Computed values

Cs<sub>2</sub>Ge<sub>2</sub>O<sub>3</sub> (R-3m); MACE-MPA-0 (machine-learned potential); bulk modulus K: 24 GPa
TiBaLi<sub>2</sub>O<sub>4</sub> (I-42m), -0.75% strain applied along the [001] axis; DFT (LDA); strain energy E<sub>s</sub>: 0.297 meV atom⁻¹; uniaxial tensile stress (negative in compression): -0.900 GPa
Ag<sub>2</sub>LaSrGe<sub>2</sub> (P-3m1); r2SCAN+SOC; heat of formation: -0.61 eV/atom
Cu; DFT-r2SCAN; a-axis lattice constant: 3.575 Å; ρ: 9.236 g/cc; mean nearest-neighbour (NN) spacing: 2.528 Å; minimum distance from Cu to its nearest neighbors: 2.528 Å; longest center-to-vertex distance in the Cu coordination polyhedron: 2.528 Å; vs measured: a = 3.61 Å (fcc, 298 K), density 8.93 g/cm³ (wire)
ZrRu3C (Pm-3m); DFT-r2SCAN; bulk resistivity at room temperature: 11.5 μΩ cm
ZnNaAsO<sub>4</sub> (I-4), -2% strain applied along the [100] axis; SevenNet-l3i5 (machine-learned potential); mean atomic volume: 15.2 Å^3/atom
CO<sub>2</sub> (C222<sub>1</sub>); DFT-r2SCAN (remark: without LO-TO splitting); highest-frequency Γ mode without LO–TO splitting: 1255 1/cm; vs measured: CO2 (alpha-CO2 (cubic), Pa-3): highest zone-centre phonon 2344 cm⁻¹ (film, 65 K, infrared transmission spectroscopy)
Ca2MgPAs (Cmc21); DFT-PBEsol; frequency of the lowest Γ-point optical mode (negative values denote imaginary frequencies): 95.27 1/cm; mean electronic dielectric constant ε<sub>∞</sub>: 8.764; directionally averaged lattice thermal conductivity κ<sub>L</sub> at 300 K: 3.131 W/m·K; orientation-averaged phonon thermal conductivity at 300 K for isotopically pure material: 3.159 W/m·K; directionally averaged long-wavelength refractive index: 2.961
MoHf<sub>2</sub> (Cmcm), lattice parameters set to Ta<sub>2</sub>Mo values; rev-vdW-DF2; calculated energy band gap: 0.00 eV
BaTiAs2O8 (C2/m); DFT-PBEsol; mean atomic volume: 14.7 Å^3/atom
In3Al2N5 (R3m); DFT-HSE06; calculated minimum direct energy gap: 1.338 eV; vs measured: Al0.40In0.60N (alloy, P63mc): optical gap 2.3 eV (film, 298 K, apparent gap, high residual carrier concentration, optical transmittance)
ordered Mg<sub>0.5</sub>Zn<sub>0.5</sub>SiP<sub>2</sub> (I-4); PET-MAD-S 1.6+D3(BJ) (machine-learned potential); elastic tensor component C<sub>44</sub>: 59.97 GPa; Poisson's ratio (Voigt–Reuss–Hill average): 0.270; longitudinal sound velocity v<sub>l</sub> (polycrystalline): 7.028 km s⁻¹; transverse wave speed c<sub>T</sub> in a polycrystalline solid: 3.945 km s⁻¹; elastic Debye temperature θ<sub>D</sub>: 484.1 K
WMg<sub>3</sub>P<sub>3</sub> (Cmcm); DFT-r2SCAN; ρ: 4.496 g/cc; mean nearest-neighbour (NN) spacing: 2.477 Å; a-axis lattice constant: 9.761 Å; b-axis length: 10.39 Å; c-axis length: 5.095 Å; P-site bond length averaged over the 6 nearest neighbours: 2.603 Å
RuCu (P4mm); DFT-PBEsol; bulk modulus K: 230 GPa
ordered In<sub>0.5</sub>Ga<sub>0.5</sub>As (R3m); DFT-HSE06; calculated energy band gap: 0.47 eV; vs measured: In0.5Ga0.5As (alloy): band gap 0.8 eV (polycrystal, 100 K, direct, n = 5e16 to 2.5e18 cm-3, photoconductivity)
SnAgBa (P6<sub>3</sub>/mmc); optB86b-vdW; heat of formation: -0.50 eV/atom
CrB-type YGe (Cmcm), (001) plane strained biaxially by +0.8%; PET-OMAD-S (machine-learned potential); mean atomic volume: 22.3 Å^3/atom
HgNaSbS<sub>4</sub> (I-4); mTASK; average electron effective mass: 0.96 m_0
Ta2NbVN4 (Pmm2); PET-OMat-S (machine-learned potential) (remark: without LO-TO splitting); highest-frequency Γ mode without LO–TO splitting: 670 1/cm
Mn<sub>6</sub>SiGe<sub>2</sub> (P-62m); MACE-MPA-0 (machine-learned potential) (remark: doubtful: it relaxed to a cell whose proportions differ from the given one's by over 8%; without LO-TO splitting); highest-frequency Γ mode without LO–TO splitting: 385 1/cm
GaB<sub>4</sub>AsP<sub>3</sub>Sb (P1); DFT-r2SCAN; calculated energy band gap: 1.17 eV
KRb3I4Br2Cl2 (P1); DFT-HSE06; bulk modulus K: 9 GPa
ordered Mg<sub>0.25</sub>Zn<sub>0.25</sub>Hg<sub>0.5</sub>O (P-1); AM05; hole conductivity effective mass (directional harmonic mean): 1.196 m_0; Hill-averaged shear modulus G<sub>H</sub>: 30.82 GPa; Young's modulus (Voigt–Reuss–Hill average): 83.57 GPa; frequency of the highest optical mode at Γ in the computed cell: 609.6 1/cm; MgHgO<sub>2</sub>–ZnHgO<sub>2</sub> mixing energy (C2/c endmembers as reference): 1.135 meV atom⁻¹; Poisson's ratio (Voigt–Reuss–Hill average): 0.356
ordered CdS<sub>0.25</sub>Te<sub>0.75</sub> (Pmn2<sub>1</sub>); DFT-r2SCAN; calculated energy band gap: 1.21 eV